First-principles data

[HSE06, on the structure from r²SCAN, of the electrons alone, at long wavelengths] monoclinic ZrNa2Se3 (space group No. 12): birefringence in HSE06 = 0.389, refractive index in HSE06 = 2.492
[HSE06, on the structure from r²SCAN, of the electrons alone, at long wavelengths] trigonal Sn2AlBa2F11 (space group No. 145): birefringence in HSE06 = 0.017, refractive index in HSE06 = 1.596
[HSE06, on the structure from r²SCAN+rVV10, of the electrons alone, at long wavelengths] W7MoSe16 (space group P-6m2): birefringence in HSE06 = 1.290, refractive index in HSE06 = 3.390
[HSE06, on the structure from r²SCAN, of the electrons alone, at long wavelengths] hexagonal NdScO3 (neodymium scandate) (space group No. 185): birefringence in HSE06 = 0.056, refractive index in HSE06 = 1.955 [experimental value: NdScO3 (Pnma): refractive index 2.15 (film, ellipsometry at 400 nm)]